First-principles data

[N12] BaSrAg2P2 (space group P-3m1, no. 164): atomic volume = 24 Å^3/atom
[HSEsol] AgZr4InC2 (space group P-6m2, no. 187): atomic volume = 17 Å^3/atom
[PET-MAD-S 1.6 (machine-learned potential)] gold (Au) (space group R-3m, no. 166): atomic volume = 18 Å^3/atom; vs expt.: Au (Fm-3m): volume = 16.96 Å³/atom (diffraction)
[HSE03] MgCu4P2 (space group P4_2/mnm, no. 136), -2.4% equibiaxial strain in (001): atomic volume = 14 Å^3/atom
[PET-OMat-S (machine-learned potential)] Zr2WRh (space group P4/mmm): atomic volume = 18 Å^3/atom
[PET-OMat-S (machine-learned potential)] BaSrHgP2 (space group Cmc2_1, no. 36): atomic volume = 29 Å^3/atom
[DFT-r2SCAN] strontium dialuminate (SrAl4O7) (space group C2/c, no. 15), -1% uniaxial deformation along [010]: atomic volume = 13 Å^3/atom; vs expt.: unstrained SrAl4O7 (C2/c): volume = 13.03 Å³/atom (diffraction)
[DFT (LDA)] TlGa4AlSb6 (space group P3m1, no. 156): atomic volume = 29 Å^3/atom
[PET-OMat-S (machine-learned potential)] TbRu2B2 (space group I4/mmm): atomic volume = 15 Å^3/atom
[DFT-PBEsol] Rb2CaMgAs2 (space group P-4m2): atomic volume = 31 Å^3/atom
[DFT-PBEsol] AlBAs2 (space group P-4m2, no. 115), -2% equibiaxial strain in (100): atomic volume = 17 Å^3/atom
[r2SCAN+rVV10] Zr2Mo2C3 (space group R-3m, no. 166): atomic volume = 13 Å^3/atom
[DFT-r2SCAN] Mg2GeO4 (space group Fd-3m): atomic volume = 10 Å^3/atom; vs expt.: volume = 10.01 Å³/atom (diffraction)
[HSE06+D3(BJ)] Ca3CdF4Cl4 (space group Pm, no. 6): atomic volume = 20 Å^3/atom
[DFT-r2SCAN] AuPd (space group I4_1/amd, no. 141): atomic volume = 16 Å^3/atom
[LDA+U] ilmenite-type ZnTiO3 (space group R-3), +2.4% biaxial strain in the (0001) plane: atomic volume = 10 Å^3/atom